r2SCAN+rVV10 gives SnAs<sub>2</sub>Se<sub>4</sub> (R-3m) an electrons per atom (filled shells, Se 4p) of 4.3 and a band centre from the valence band top (filled shells, Se 4p) of -3.17 eV. r2SCAN+rVV10 gives Ag<sub>3</sub>Sn<sub>4</sub>Se<sub>8</sub> (C2/m) an electrons per atom (filled shells, Ag 4d) of 9.8, a band centre from the Fermi level (filled shells, Ag 4d) of -3.99 eV, an electrons per atom (filled shells, Sn 5s) of 1.6, a band centre from the Fermi level (filled shells, Sn 5s) of -6.94 eV, an electrons per atom (filled shells, Sn 5p) of 1.9 and an electrons per atom (filled shells, Se 4p) of 4.6. r2SCAN+rVV10 gives Rb<sub>2</sub>InBr<sub>3</sub> (C2/c) an electrons per atom (filled shells, Rb 4p) of 6.0, a band centre from the valence band top (filled shells, Rb 4p) of -10.31 eV, an electrons per atom (filled shells, In 5s) of 1.9, a band centre from the valence band top (filled shells, In 5s) of -2.47 eV, an electrons per atom (filled shells, In 5p) of 0.9 and an electrons per atom (filled shells, Br 4p) of 5.6. r2SCAN+U gives CeYAc<sub>2</sub>O<sub>6</sub> (P2<sub>1</sub>/c) a site moments (Ce) of 0.93 μB. r²SCAN gives Sr2ErGaS5 (Cmc21) an electron density of states mass of 0.49 m_e, an effective density of conduction states at 300 K of 8.7e+18 per cm³, a distance to the next conduction band of 0.25 eV, a hole mass of 1.2 m_e, a hole density of states mass of 1.5 m_e and an effective density of valence states at 300 K of 4.6e+19 per cm³. r2SCAN+rVV10 predicts that C<sub>8</sub>H<sub>14</sub>N<sub>2</sub>O<sub>9</sub>Sr (C2/c) has a nearest neighbours (O–H) of 0.97 Å, a nearest neighbours (C–H) of 1.09 Å, a nearest neighbours (C–O) of 1.24 Å, a nearest neighbours (C–N) of 1.34 Å and a nearest neighbours (Sr–O) of 2.52 Å. r²SCAN predicts that Cs<sub>2</sub>ZnPb (Cmcm) has an energy above hull of 0.0 meV/atom, a cohesive energy of 1.64 eV/atom, a density of 4.93 g/cm³ and a formation energy with spin-orbit coupling of -0.240 eV/atom. r²SCAN gives MgAg3In (P21/c) a resistivity times mean free path along worst axis of 17.4 ×10⁻¹⁶ Ω m². r²SCAN predicts that Ti2Zn2GaAl (P-6m2) has an interband ε2 (0.5 eV) of 40, an interband ε2 (0.75 eV) of 34, an interband ε2 (1 eV) of 30, an interband ε2 (1.25 eV) of 24, an interband ε2 (1.5 eV) of 20 and an interband ε2 (2 eV) of 15. r2SCAN+U gives K<sub>6</sub>Na<sub>2</sub>MnW<sub>6</sub>O<sub>24</sub>·12H<sub>2</sub>O (R-3m) a volume of 12 Å³ per atom. Experiment gives it a volume of 11.97 Å³/atom (diffraction). r²SCAN gives BaPd2Pt (R-3m) a unscreened plasma energy of free electrons of 1.87 eV, a least unscreened plasma energy over polarisations of 1.81 eV, a lowest plasmon of 21.59 eV, a sunlight absorbed by an opaque piece of 45 %, a daylight through a 10 nm film of 23 % and a width of hyperbolic range of 0.00 eV. r²SCAN predicts that HfZn<sub>5</sub> (Cmmm) has a plasma frequency of 5.87 eV, a rms Fermi velocity of 7.98 ×10⁵ m/s, a resistivity times mean free path of 11.9 ×10⁻¹⁶ Ω m², a lowest plasma frequency of 5.52 eV, a highest plasma frequency of 6.40 eV and a resistivity times mean free path along best axis of 10.2 ×10⁻¹⁶ Ω m².